PET-OMat-S (machine-learned potential) gives B$_6$P (boron subphosphide) (R$\bar{3}$m) (biaxial ε$_∥$ = +1.2%, (0001) plane) a mean lattice thermal conductivity at 300 K of 160.6 W/(m K), a lattice thermal conductivity across the c axis at 300 K of 166.9 W/(m K), a lattice thermal conductivity along the c axis at 300 K of 148.0 W/(m K) and a mean lattice thermal conductivity at 300 K with a single isotope of each element of 179.8 W/(m K). In the lab, unstrained B6P (R-3m) shows a thermal conductivity of 0.38 W/(cm K) (polycrystal, 298 K, impure oligocrystalline sample). In the lab, unstrained B6P (rhombohedral, R-3m) shows a thermal conductivity of 0.38 W/(cm K). In the lab, unstrained B6P (boron carbide type, R-3m) shows a thermal conductivity of 38 W/(m K) (polycrystal, 300 K).

PET-OMat-S+D3(BJ) (machine-learned potential) gives Al2PAs (P3m1) (-1.2% biaxial strain in the (11-20) plane) a mean lattice thermal conductivity at 300 K of 44.73 W/(m K), a lattice thermal conductivity across the c axis at 300 K of 49.22 W/(m K), a lattice thermal conductivity along the c axis at 300 K of 35.75 W/(m K) and a mean lattice thermal conductivity at 300 K with a single isotope of each element of 44.73 W/(m K).

PET-OMat-S (machine-learned potential) predicts that the potassium lanthanum oxide KLaO$_2$ (R$\bar{3}$m) has a mean lattice thermal conductivity at 300 K of 4.098 W/(m K), a lattice thermal conductivity across the c axis at 300 K of 5.052 W/(m K), a lattice thermal conductivity along the c axis at 300 K of 2.192 W/(m K) and a mean lattice thermal conductivity at 300 K with a single isotope of each element of 4.111 W/(m K).

GGA-PBEsol predicts that zinc-blende boron phosphide has a mean lattice thermal conductivity at 300 K of 504.6 W/(m K) and a mean lattice thermal conductivity at 300 K with a single isotope of each element of 564.6 W/(m K). Experiment gives it a thermal conductivity of 500 W/(m K) (cubic, 298 K).

PET-MAD-S 1.6 (machine-learned potential) predicts that the scandium aluminum nitride ScAlN$_2$ (P$\bar{4}$m2) has a mean lattice thermal conductivity at 300 K of 90.23 W/(m K), a lattice thermal conductivity across the c axis at 300 K of 101.4 W/(m K), a lattice thermal conductivity along the c axis at 300 K of 67.99 W/(m K) and a mean lattice thermal conductivity at 300 K with a single isotope of each element of 90.30 W/(m K).

GGA-PBEsol gives alpha-quartz silica (P3$_1$21) (remark: doubtful) a mean lattice thermal conductivity at 300 K of 5.047 W/(m K), a lattice thermal conductivity across the c axis at 300 K of 4.013 W/(m K), a lattice thermal conductivity along the c axis at 300 K of 7.113 W/(m K) and a mean lattice thermal conductivity at 300 K with a single isotope of each element of 5.057 W/(m K). In the lab, it shows a thermal conductivity of 7.5 W/(m K) (quartz, 298 K), a thermal conductivity of 0.0621 W/(cm K) (α-quartz, single crystal, in the basal plane, 300 K) and a thermal conductivity of 13 W/(m K) (quartz, single crystal, along c, approximate value).

PET-MAD-S 1.6 (machine-learned potential) predicts that 2H-LiNbS$_2$ (under uniaxial strain of -0.5% in the [0001] direction) has a mean lattice thermal conductivity at 300 K of 15.77 W/(m K), a lattice thermal conductivity across the c axis at 300 K of 21.81 W/(m K), a lattice thermal conductivity along the c axis at 300 K of 3.678 W/(m K) and a mean lattice thermal conductivity at 300 K with a single isotope of each element of 16.01 W/(m K).

PET-OMAD-S (machine-learned potential) predicts that the indium gallium aluminum arsenide InGa$_2$AlAs$_4$ (P$\bar{4}$m2) has a mean lattice thermal conductivity at 300 K of 14.21 W/(m K), a lattice thermal conductivity across the c axis at 300 K of 16.18 W/(m K), a lattice thermal conductivity along the c axis at 300 K of 10.28 W/(m K) and a mean lattice thermal conductivity at 300 K with a single isotope of each element of 14.31 W/(m K).

PET-OMat-S (machine-learned potential) gives CaF$_2$ (calcium fluoride) (Fm$\bar{3}$m) (at 8 GPa) a mean lattice thermal conductivity at 300 K of 15.23 W/(m K) and a mean lattice thermal conductivity at 300 K with a single isotope of each element of 15.36 W/(m K). Experiment gives CaF2 (Fm-3m) at ambient pressure a thermal conductivity of 9.71 W/(m K) (298 K).

GGA-PBEsol gives zinc-blende ZnSe (F$\bar{4}$3m) a mean lattice thermal conductivity at 300 K of 19.51 W/(m K) and a mean lattice thermal conductivity at 300 K with a single isotope of each element of 20.53 W/(m K). Experiment gives it a thermal conductivity of 18 W/(m K) (polycrystal, CVD).

PET-MAD-S 1.6 (machine-learned potential) predicts that cubic strontium chloride (biaxial ε$_∥$ = -1%, (110) plane) has a mean lattice thermal conductivity at 300 K of 2.831 W/(m K) and a mean lattice thermal conductivity at 300 K with a single isotope of each element of 2.850 W/(m K). Measurements on unstrained SrCl2 (Fm-3m) find a thermal conductivity of 2.3 W/(m K) (300 K).

GGA-PBEsol predicts that zinc-blende ZnS (F$\bar{4}$3m) (at 1.5 GPa) has a mean lattice thermal conductivity at 300 K of 43.38 W/(m K) and a mean lattice thermal conductivity at 300 K with a single isotope of each element of 51.48 W/(m K). When ZnS (F-43m) at ambient pressure is measured, the thermal conductivity is 27 W/(m K) (300 K).

PET-OMat-S+D3(BJ) (machine-learned potential) predicts that half-Heusler ScNiSb (F$\bar{4}$3m) (under uniaxial strain of -2.4% in the [001] direction) has a mean lattice thermal conductivity at 300 K of 15.86 W/(m K), a lattice thermal conductivity across the c axis at 300 K of 15.41 W/(m K), a lattice thermal conductivity along the c axis at 300 K of 16.74 W/(m K) and a mean lattice thermal conductivity at 300 K with a single isotope of each element of 16.41 W/(m K). In the lab, unstrained ScNiSb (F-43m) shows a thermal conductivity of 8.1 W/(m K) (295 K, measured total).

PET-MAD-S 1.6 (machine-learned potential) gives the potassium sodium antimonide KNa$_2$Sb (Fm$\bar{3}$m) (at 1.5 GPa) a mean lattice thermal conductivity at 300 K of 2.489 W/(m K) and a mean lattice thermal conductivity at 300 K with a single isotope of each element of 2.495 W/(m K).

GGA-PBEsol predicts that zinc-blende aluminum phosphide has a mean lattice thermal conductivity at 300 K of 87.14 W/(m K) and a mean lattice thermal conductivity at 300 K with a single isotope of each element of 87.14 W/(m K). In experiments on it, the thermal conductivity is 0.9 W/(cm K), or 90 W/(m K) (300 K).

PET-OMat-S (machine-learned potential) gives antifluorite sodium selenide a mean lattice thermal conductivity at 300 K of 3.457 W/(m K) and a mean lattice thermal conductivity at 300 K with a single isotope of each element of 3.490 W/(m K).

GGA-PBEsol gives galena (PbS) (Fm-3m) (started as Pmmn) (remark: doubtful) a mean lattice thermal conductivity at 300 K of 1.980 W/(m K) and a mean lattice thermal conductivity at 300 K with a single isotope of each element of 1.982 W/(m K). Measurements on it find a thermal conductivity of 2.3 W/(m K) (galena).

PET-OMat-S (machine-learned potential) gives LiZnPS$_4$ (lithium zinc thiophosphate) (I$\bar{4}$) a mean lattice thermal conductivity at 300 K of 4.201 W/(m K), a lattice thermal conductivity across the c axis at 300 K of 3.955 W/(m K), a lattice thermal conductivity along the c axis at 300 K of 4.694 W/(m K) and a mean lattice thermal conductivity at 300 K with a single isotope of each element of 4.236 W/(m K).

PET-OMAD-S (machine-learned potential) gives C (carbon) (Fd$\bar{3}$m) (biaxial ε$_∥$ = +0.8%, (001) plane) a mean lattice thermal conductivity at 300 K of 1925 W/(m K), a lattice thermal conductivity across the c axis at 300 K of 1930 W/(m K), a lattice thermal conductivity along the c axis at 300 K of 1913 W/(m K) and a mean lattice thermal conductivity at 300 K with a single isotope of each element of 2593 W/(m K). Experiment gives unstrained C (Fd-3m) a thermal conductivity of 2200 W/(m K) (300 K). Experiment gives unstrained C (diamond, Fd-3m) a thermal conductivity of 2000 W/(m K) (type I) and a thermal conductivity of 2000 W/(m K).

PET-OMAD-S (machine-learned potential) gives K2PtC2 (P-3m1) a mean lattice thermal conductivity at 300 K of 6.218 W/(m K), a lattice thermal conductivity across the c axis at 300 K of 2.025 W/(m K), a lattice thermal conductivity along the c axis at 300 K of 14.60 W/(m K) and a mean lattice thermal conductivity at 300 K with a single isotope of each element of 6.288 W/(m K).

PET-OMat-S (machine-learned potential) gives hexagonal diamond Si (P63/mmc) (at 8 GPa) a mean lattice thermal conductivity at 300 K of 112.5 W/(m K), a lattice thermal conductivity across the c axis at 300 K of 113.8 W/(m K), a lattice thermal conductivity along the c axis at 300 K of 109.8 W/(m K) and a mean lattice thermal conductivity at 300 K with a single isotope of each element of 120.3 W/(m K). In the lab, Si (Fd-3m) at ambient pressure shows a thermal conductivity of 150 W/(m K) (bulk). In the lab, Si (diamond, Fd-3m) at ambient pressure shows a thermal conductivity of 1.5 W/(cm K), or 150 W/(m K).

PET-OMat-S (machine-learned potential) predicts that B6O (R-3m) has a mean lattice thermal conductivity at 300 K of 207.8 W/(m K), a lattice thermal conductivity across the c axis at 300 K of 217.6 W/(m K), a lattice thermal conductivity along the c axis at 300 K of 188.0 W/(m K) and a mean lattice thermal conductivity at 300 K with a single isotope of each element of 241.3 W/(m K).

PET-MAD-S 1.6 (machine-learned potential) gives Al$_4$AsSb$_3$ (P$\bar{4}$m2) (remark: doubtful) a mean lattice thermal conductivity at 300 K of 34.05 W/(m K), a lattice thermal conductivity across the c axis at 300 K of 36.59 W/(m K), a lattice thermal conductivity along the c axis at 300 K of 28.98 W/(m K) and a mean lattice thermal conductivity at 300 K with a single isotope of each element of 34.79 W/(m K).

PET-OMat-S (machine-learned potential) predicts that zinc-blende aluminum arsenide (under uniaxial strain of -3% in the [111] direction) has a mean lattice thermal conductivity at 300 K of 71.83 W/(m K), a lattice thermal conductivity across the c axis at 300 K of 72.59 W/(m K), a lattice thermal conductivity along the c axis at 300 K of 70.29 W/(m K) and a mean lattice thermal conductivity at 300 K with a single isotope of each element of 71.83 W/(m K). When unstrained AlAs (F-43m) is measured, the thermal conductivity is 0.91 W/(cm K), or 91 W/(m K) and the thermal conductivity is 91 W/(m K) (300 K, handbook value). When unstrained AlAs (zincblende, F-43m) is measured, the thermal conductivity is 0.8 W/(cm K).

GGA-PBEsol predicts that zinc-blende GaP (F-43m) (-0.75% biaxial strain in the (001) plane) has a mean lattice thermal conductivity at 300 K of 110.3 W/(m K), a lattice thermal conductivity across the c axis at 300 K of 109.4 W/(m K), a lattice thermal conductivity along the c axis at 300 K of 112.2 W/(m K) and a mean lattice thermal conductivity at 300 K with a single isotope of each element of 123.8 W/(m K). As measured, GaP (F-43m) has a thermal conductivity of 0.77 W/(cm K) (300 K, n-type). As measured, unstrained GaP (F-43m) has a thermal conductivity of 77 W/(m K) (300 K, handbook value) and a thermal conductivity of 75 W/(m K) (300 K).

PET-OMat-S+D3(BJ) (machine-learned potential) gives Ca2PI (R-3m) a mean lattice thermal conductivity at 300 K of 3.220 W/(m K), a lattice thermal conductivity across the c axis at 300 K of 3.734 W/(m K), a lattice thermal conductivity along the c axis at 300 K of 2.194 W/(m K) and a mean lattice thermal conductivity at 300 K with a single isotope of each element of 3.235 W/(m K).

PET-OMat-S+D3(BJ) (machine-learned potential) predicts that the indium aluminum arsenide InAl$_2$As$_3$ (P3m1) has a mean lattice thermal conductivity at 300 K of 19.24 W/(m K), a lattice thermal conductivity across the c axis at 300 K of 22.69 W/(m K), a lattice thermal conductivity along the c axis at 300 K of 12.34 W/(m K) and a mean lattice thermal conductivity at 300 K with a single isotope of each element of 19.25 W/(m K).

PET-OMAD-S (machine-learned potential) gives 3C-SiC (F-43m) (+5.4% shear strain between [001] and [110]) a mean lattice thermal conductivity at 300 K of 453.4 W/(m K) and a mean lattice thermal conductivity at 300 K with a single isotope of each element of 528.3 W/(m K). Experiment gives unstrained SiC (β (3C), F-43m) a thermal conductivity of 490 W/(m K) (single crystal, 300 K).

PET-OMAD-S (machine-learned potential) predicts that the indium aluminum antimonide InAlSb$_2$ (P$\bar{4}$m2) (biaxial ε$_∥$ = -2.25%, (001) plane) has a mean lattice thermal conductivity at 300 K of 11.05 W/(m K), a lattice thermal conductivity across the c axis at 300 K of 11.41 W/(m K), a lattice thermal conductivity along the c axis at 300 K of 10.34 W/(m K) and a mean lattice thermal conductivity at 300 K with a single isotope of each element of 11.12 W/(m K).

GGA-PBEsol predicts that α-lithium oxide (under +2.25% shear between [001] and [110]) (remark: doubtful) has a mean lattice thermal conductivity at 300 K of 19.03 W/(m K) and a mean lattice thermal conductivity at 300 K with a single isotope of each element of 19.58 W/(m K).

GGA-PBEsol gives Al3GaP4 (P-43m) a mean lattice thermal conductivity at 300 K of 39.37 W/(m K) and a mean lattice thermal conductivity at 300 K with a single isotope of each element of 40.27 W/(m K).

PET-OMat-S (machine-learned potential) predicts that cubic BAs (F-43m) (at 7.5 GPa) has a mean lattice thermal conductivity at 300 K of 1097 W/(m K) and a mean lattice thermal conductivity at 300 K with a single isotope of each element of 1232 W/(m K). Measurements on BAs (zincblende, F-43m) at ambient pressure find a thermal conductivity of 1260 W/(m K) (single crystal, 298 K, isotopically pure 10B, highest of many spots, time-domain thermoreflectance).